Simulation summary

Calculations on PdCuSnSb [P3m1] with GGA-PBEsol yield a density of states within about 0.2 eV of the Fermi level of 0.364 states/eV per atom, a mean Fermi velocity of 9.120 10⁵ m/s, a Drude plasma energy (mean over directions) of 6.962 eV, a Drude plasma energy (in the basal plane) of 7.390 eV, a Drude plasma energy (along c) of 6.013 eV and a resistivity times mean free path, ρλ (mean over directions) of 10.16 10⁻¹⁶ Ω m².
With revPBE, we obtain for Al [Fm-3m] (-1% uniaxial deformation along [110]) a density of states within about 0.2 eV of the Fermi level of 0.381 states/eV per atom, a mean Fermi velocity of 14.93 10⁵ m/s, a Drude plasma energy (mean over directions) of 12.42 eV, a resistivity times mean free path, ρλ (mean over directions) of 5.059 10⁻¹⁶ Ω m², an energy relative to the unstrained cell of 0.895 meV/atom and a uniaxial stress, positive in tension of -1.419 GPa. Experimentally, unstrained Al (Fm-3m) has a plasma energy of 14.98 eV and a product of resistivity and mean free path of 7.6 10⁻¹⁶ Ω m² (single crystal, by Fuchs' model, residual resistivity against thickness).